DFT results

| Compound | Space group | Case | Functional | Remark | Result | experiment |
|---|---|---|---|---|---|---|
| trigonal intermetallic Nb2W | P-3m1 | - | HSE06 | - | DOS within ~0.4 eV of EF 0.767 states/eV per atom; highest phonon frequency at q = 0 for the cell used in the calculation 253.5 cm⁻¹ | - |
| rhombohedral Bi2Te3 (bismuth telluride) | R-3c | - | PBEsol | - | cell volume per atom 37.3 A^3/atom | Bi2Te3 (R-3m): volume = 33.87 Å³/atom (diffraction) |
| TiGeO4 | I41/a | - | HSE06+BSE | - | exciton binding energy (lowest direct state) 0.460 eV; energy of the first bright exciton 3.932 eV; index of refraction at 589 nm (excitons included) 2.528 | - |
| tetragonal NaHS | I4/m | +1.2% biaxial strain in the (001) plane | GW (G0W0 from r2SCAN) | - | theoretical Eg^dir 5.067 eV | - |
| rhombohedral Al5In2As6Sb | R3m | -2.25% biaxial strain in the (0001) plane, other dimensions held | HSE06 | doubtful: the gap is so narrow that the bands may be crossed or inverted | theoretical Eg^dir 0.379 eV | - |
| SrPbSe2 | P4/mmm | - | WC | - | ΔHf -1.44 eV per atom | - |
| PbTiS2Se2 | P3m1 | on the lattice of SnTiS2Se2 | r2SCAN+rVV10 | without LO-TO splitting | ω_max(Γ) 328 cm⁻¹ | - |
| hexagonal AlNaAsH | P6_3mc | - | HSE06 | - | cell volume per atom 18.7 A^3/atom | - |
| trigonal InGa2P3 (indium gallium phosphide) | P3m1 | +1.6% biaxial strain in the (0001) plane | PBEsol | - | strain energy per atom 5.156 meV/atom; half-trace of the in-plane stress tensor (compression negative) 2.517 GPa | - |
| h-BN | P6_3/mmc | -2.4% biaxial strain in the (0001) plane | HSE06 | - | theoretical band gap 5.63 eV | unstrained BN (h-BN, P63/mmc): band gap = 6.1 eV |
| tetragonal ZrNi2Si2 (zirconium nickel silicide) | I4/mmm | -0.75% uniaxial strain along [001] | r2SCAN+rVV10 | - | theoretical band gap 0.00 eV | - |
| tetragonal intermetallic VNb2 | I4/mmm | - | r2SCAN | - | calculated density 7.958 g/cm3; mean nearest-neighbor separation 2.738 angstrom; cell parameter a 3.191 angstrom; c-axis lattice parameter 9.701 angstrom; average Nb-site bond length (8 nearest neighbors) 2.796 angstrom | - |
| ScTiN | P-6m2 | - | HSE12s | - | elastic stiffness c33 295.9 GPa; elastic stiffness c44 62.62 GPa; VRH Poisson's ratio 0.224; vL (polycrystal) 7.974 km s⁻¹; polycrystalline transverse sound velocity 4.758 km s⁻¹; Debye characteristic temperature from elastic data 655.0 K | - |
| tetragonal Na3BiS4 (sodium bismuth sulfide) | I-42m | - | GW (G0W0 from r2SCAN) | - | theoretical band gap 3.16 eV | - |
| monoclinic intermetallic Ni2AuZn | C2/m | - | LDA+SOC | - | magnetic moment per atom 0.10 μB/atom | - |
| TiAu5 | Cmmm | - | SevenNet-l3i5 (machine-learned potential) | doubtful: it relaxed to a cell whose proportions differ from the given one's by over 8% | cell volume per atom 17.7 A^3/atom | - |
| rhombohedral La2FeNiO6 (lanthanum iron nickel oxide) | R-3 | - | PBEsol+SOC | - | magnetic moment per atom 0.40 μB/atom | - |
| tetragonal Al2S2Se | I4_1md | - | PET-OMat-S (machine-learned potential) | - | cell volume per atom 25.1 A^3/atom | - |
| orthorhombic CdSiPBi | I2_12_12_1 | - | CAM-B3LYP | - | theoretical band gap 2.66 eV | - |
| orthorhombic intermetallic TaNb2Pd6Al3 | Cmmm | - | r2SCAN | - | average distance between Ta and its 12 nearest neighbours 2.879 angstrom | - |
| trigonal Sr3Fe2PbO9 (strontium iron lead oxide) | P-3m1 | - | PBEsol | doubtful: it relaxed to a cell whose proportions differ from the given one's by over 8% | polycrystalline transverse sound velocity 2.979 km s⁻¹; Debye characteristic temperature from elastic data 419.3 K | - |
| AgCuHgGeS4 | I-4 | - | r2SCAN | - | theoretical Eg^dir 0.276 eV | - |
| orthorhombic Ba2CuO3 (barium copper oxide) | Immm | -1% uniaxial strain along [001] | r2SCAN | without LO-TO splitting | ω_max(Γ) 482 cm⁻¹ | - |
| monoclinic CoAs2 (cobalt arsenide) | P2_1/c | +1% uniaxial strain along [010], other dimensions held | LC-ωPBE | - | theoretical Eg^dir 3.856 eV | unstrained CoAs2 (P21/c): band gap = 0.35 eV (thermal gap, approximate) |